We ran r2SCAN+D3(BJ) on Bi2Se2Te (R3m, No. 160) and found that its volume is 31 Å^3/atom. Experimentally, Bi2Se2Te (R-3m) has a volume of 29.43 Å³/atom (diffraction). When SrS2O (Aea2, No. 41) is calculated with LAK, the formation energy per atom is -1.3 eV per atom. We ran HSE06 hybrid DFT on a (1 1 1)-oriented surface of Ni6Y2B (Fm-3m, No. 225) (8.9 Å thick) (remark: doubtful: it includes the strain energy of another functional's geometry) and found that its E_surf is 1.4 J m⁻². When La3GeN (P4/mbm, No. 127) is calculated with PET-OMat-S (machine-learned potential), the C44 is 28.92 GPa, the Hill-averaged Poisson ratio is 0.306, the polycrystalline longitudinal elastic wave velocity vl is 4.121 km s⁻¹, the transverse sound velocity vt of the polycrystalline aggregate is 2.177 km s⁻¹ and the Debye temperature from elastic wave velocities is 246.7 K. When CoS2Cl2 (C2/m, No. 12) is calculated with MACE-MPA-0 (machine-learned potential), the lowest Γ-point phonon frequency excluding acoustic modes (imaginary reported as negative) is 30.80 cm^-1. We ran rev-vdW-DF2 on Sn2S2SeTe (Pm, No. 6) and found that its volume is 26 Å^3/atom. When a neutral As vacancy (site 3 of 4) in BeAs2 (P21/c) (48-atom cell, As-rich) is calculated with DFT (PBEsol), the E_form is 2.8 eV. We ran r2SCAN+rVV10 on indium-site tin (Sn_In) in InMg3 (P63/mmc, No. 194) (1 out of 12) (remark: doubtful) and found that its substitutional energy is 0.0 eV. We ran HSE06 hybrid DFT on a (1 0 0)-oriented surface of cobalt monosilicide (Pnma, No. 62) (10.6 Å thick) and found that its magnetization M is 0.5 μB/atom. We ran DFT (PBEsol) on a (1 0 0)-oriented surface of PtHf2Si2 (P4/mbm, No. 127) (9.5 Å thick) and found that its density of states within about 0.2 eV of the Fermi energy is 0.468 states/eV per atom. When NiTi2P (P21/m, No. 11) is calculated with N12, the density of states within about 0.2 eV of the Fermi energy is 0.850 states/eV per atom. When a (0 0 1)-oriented surface of V3B3C (Cmcm, No. 63) (4.4 Å thick) is calculated with HSEsol, the theoretical energy band gap is 0.0 eV. When a neutral vacancy on the magnesium sublattice (V_Mg) (next to 1 Ga, 3 Mg and 12 Zn) in GaZn8Mg3 (Cm, No. 8) (36-atom host supercell) is calculated with HSE06 hybrid DFT, the density of states within about 0.4 eV of the Fermi energy is 0.261 states/eV per atom. When a neutral tin-on-yttrium antisite defect (Sn_Y) in Sn3Y4 (I-43d, No. 220) (yttrium-rich, 28 atoms/cell) is calculated with BEEF-vdW (remark: doubtful: it includes the strain energy of another functional's geometry), the E_form is 3.5 eV. We ran PET-OMat-S (machine-learned potential) on Sn4Cu6Pd5Co (Fmmm, No. 69) and found that its volume is 15 Å^3/atom. When Cs4SrCaMg2Bi4 (I-42m) is calculated with r2SCAN meta-GGA, the formation energy per atom is -0.8 eV per atom. We ran HSE06 hybrid DFT on silicon-site germanium (Ge_Si) (6-fold site) in MoTi2C2Si (P3m1, No. 156) (1 out of 8) (remark: doubtful: the cells may differ in a second way, such as a distortion that only some of them made, so their differences needn't come from the stated change) and found that its substitutional energy is 0.1 eV. When GaNi2Sc3 (P4/mmm, No. 123) is calculated with optB86b-vdW, the density of states within about 0.2 eV of the Fermi energy is 0.671 states/eV per atom. When tin-site indium (In_Sn) in Hg3SnSe4 (I-42m, No. 121) (1 out of 4) is calculated with BEEF-vdW, the substitutional energy is -0.4 eV. When the (10-10) surface of β-SrCN2 (R-3m) (6.8 Å film) is calculated with HSE06 hybrid DFT, the electron affinity is 2.8 eV. When a neutral sodium-on-lithium antisite defect (Na_Li) in Li2NaSb (Fm-3m, No. 225) (32-atom supercell, elemental reference states) is calculated with r2SCAN meta-GGA, the E_form is 0.5 eV. When a neutral silver-on-sulfur antisite defect (Ag_S) in HfAg3NaS4 (P-43m, No. 215) (36-atom supercell, elemental reference states) is calculated with HSE06 hybrid DFT (remark: doubtful: it includes the strain energy of another functional's geometry), the E_form is 4.5 eV. We ran DFT (PBEsol) on a (101) film of Sc2ZrGa2 (about 12 Å thick (on the ordered crystal's own axes), with Sn for the outermost Ga) and found that its mean NN distance is 2.757 Å, its distance between the outermost atomic planes is 11.46 Å and its distance from a substituent to the closest unsubstituted atom of the slab is 2.692 Å. We ran DFT (PBEsol) on a (10-10)-oriented surface of Ga3PdLa3Ge2 (P-62m, No. 189) (6.3 Å thick) and found that its density of states within about 0.2 eV of the Fermi energy is 0.425 states/eV per atom.